| formula | symmetry | functional | spin magnetic moment μ_S on the iron atom [μB] | experiment |
|---|---|---|---|---|
| FeAl2O4 | Fd-3m | PBE0 | 3.31 | - |
| hexagonal iron germanide | - | r2SCAN+rVV10 | 2.30 | ordered moment = 1.6 μB (single crystal, for Fe, 4.2 K, single-crystal neutron diffraction) |